{"formula": "Sn2As3P", "sg": "#55", "xc": "HSE", "formation energy [eV/atom]": -0.02}
{"formula": "strontium tellurite", "sg": "#58", "xc": "r2SCANh", "formation energy [eV/atom]": -2.07}
{"formula": "Sc2N", "sg": "#166", "xc": "r²SCAN", "formation energy [eV/atom]": -1.42}
{"formula": "Al2Ti3Si2O13", "sg": "#149", "xc": "r²SCAN", "formation energy [eV/atom]": -3.16}
{"formula": "neodymium copper oxide", "sg": "#64", "xc": "r2SCAN+U", "formation energy [eV/atom]": -2.85}
{"formula": "CaNd3Sc4Te8", "sg": "#166", "xc": "r²SCAN", "formation energy [eV/atom]": -1.48}
{"formula": "Sc2Rh4InAl", "sg": "P4/mmm", "xc": "GGA-PBEsol", "formation energy [eV/atom]": -0.96}
{"formula": "Mg2CdAs2", "sg": "#142", "xc": "r²SCAN", "formation energy [eV/atom]": -0.58}
{"formula": "Sr2Te7O16", "sg": "P1", "xc": "r²SCAN", "formation energy [eV/atom]": -1.44}
{"formula": "Cr9C7N2", "sg": "#187", "xc": "r²SCAN", "formation energy [eV/atom]": -0.09}
{"formula": "Ti2Ni", "sg": "#227", "xc": "r²SCAN", "formation energy [eV/atom]": -0.28, "experiment": "formation enthalpy = -75.9 kJ/mol, or -0.2622 eV/atom (solution calorimetry in liquid Al)"}
{"formula": "Zr7I6Br8", "sg": "#146", "xc": "r²SCAN", "formation energy [eV/atom]": -1.28}
{"formula": "Au4Al3", "sg": "#139", "xc": "r²SCAN", "formation energy [eV/atom]": -0.36}
{"formula": "SmPd5Au4", "sg": "#83", "xc": "r²SCAN", "formation energy [eV/atom]": -0.42}
{"formula": "InNb6S8", "sg": "P-3", "xc": "r²SCAN", "formation energy [eV/atom]": -1.23}
{"formula": "Ge2Se3", "sg": "#166", "xc": "vdW-DF-cx", "formation energy [eV/atom]": -0.22}
{"formula": "maricite-type sodium nickel orthophosphate", "xc": "r2SCAN+U", "formation energy [eV/atom]": -2.20}
{"formula": "Cs3RbPb2Ge2", "sg": "#5", "xc": "r²SCAN", "formation energy [eV/atom]": -0.33}
{"formula": "BaZnBr4", "sg": "#52", "xc": "r²SCAN", "formation energy [eV/atom]": -1.80}
{"formula": "KMn2HTe2", "sg": "P4/mmm", "xc": "r2SCAN+rVV10", "formation energy [eV/atom]": -0.65}
{"formula": "zircon-type scandium orthovanadate", "xc": "r2SCAN+rVV10", "formation energy [eV/atom]": -3.18}
{"formula": "BeB10C4", "sg": "#5", "xc": "r2SCAN+rVV10", "formation energy [eV/atom]": -0.01}
{"formula": "germanium(II) selenide", "sg": "#198", "xc": "r2SCAN+rVV10", "formation energy [eV/atom]": -0.18, "experiment": "GeSe (Pnma): formation enthalpy = -50.3 kJ/mol, or -0.26066 eV/atom (298.15 K)"}
{"formula": "W15O37N3", "sg": "#12", "xc": "r²SCAN", "formation energy [eV/atom]": -2.11}
{"formula": "BaPbLa2Ga2O8", "sg": "P-1", "xc": "r²SCAN", "formation energy [eV/atom]": -2.69}
{"formula": "diantimony tritelluride", "sg": "#62", "case": "non-spin-polarized", "xc": "r2SCAN+rVV10", "formation energy [eV/atom]": -0.11, "experiment": "Sb2Te3 (rhombohedral, R-3m): formation enthalpy = -56.5 kJ/mol (298 K)"}
{"formula": "BiTa3S6", "sg": "#167", "xc": "HSE", "formation energy [eV/atom]": -1.08}
{"formula": "stannic sulfide", "sg": "#227", "xc": "HSE", "formation energy [eV/atom]": -0.42, "experiment": "SnS2 (berndtite, P-3m1): formation enthalpy = -36.7 kcal/mol"}
{"formula": "Zr3TiNb4O12N4", "sg": "#1", "xc": "HSE", "formation energy [eV/atom]": -2.65}
{"formula": "NaHf6O2(CN2)3F15", "sg": "P-6m2", "xc": "r²SCAN", "formation energy [eV/atom]": -2.85}
{"formula": "PdPtSe2", "sg": "#166", "xc": "HSE", "formation energy [eV/atom]": -0.27}
{"formula": "V3P5", "sg": "Cm", "xc": "r²SCAN", "formation energy [eV/atom]": -0.70}